orthorhombic PbCrS2Cl (#62) | PBE | mean atomic volume 22.2 A^3/atom
tetragonal Rb2HgSnTe4 (#121) | PBE | mean atomic volume 38.7 A^3/atom; vs observed: volume 35.31 Å³/atom (100 K, diffraction)
LiCuUO4 (Imma) | r2SCAN | ΔE_f -2.43 eV/atom
hexagonal Gd3RhPt2Sn3 (#189) | PBE | crystal density 11.01 g/cm³ | energy relative to competing phases -33 meV per atom | energy of cohesion 5.19 eV/atom | DOS(E_F) 0.48 per eV per atom
RbTaSe3 (R3m) | r2SCAN+rVV10 | ΔE_f -1.08 eV/atom
Ca5(BO3)3F (Cm) | TASK | calculated direct–fundamental bandgap difference (TASK) 0.00 eV
orthorhombic NiPO4 (#63) | r2SCAN+rVV10 | crystal density 4.36 g/cm³ | energy of cohesion 5.12 eV/atom | DOS(E_F) 0.15 per eV per atom
wurtzite MnO (#186) | PBE0 | mean atomic volume 13.2 A^3/atom; vs observed: volume 13.26 Å³/atom (diffraction)
Tl4HgSeS2 (C2/m) | r2SCAN+rVV10 | B_0 20 GPa
monoclinic CsCu2ClF5 (#9) | r2SCAN | total magnetic moment per atom 0.00 μB/atom
hexagonal SrAgAs (#194) | PBE | total magnetic moment per atom 0.00 μB/atom
Hf2OS (P63/mmc) | PBE | mean atomic volume 14.4 A^3/atom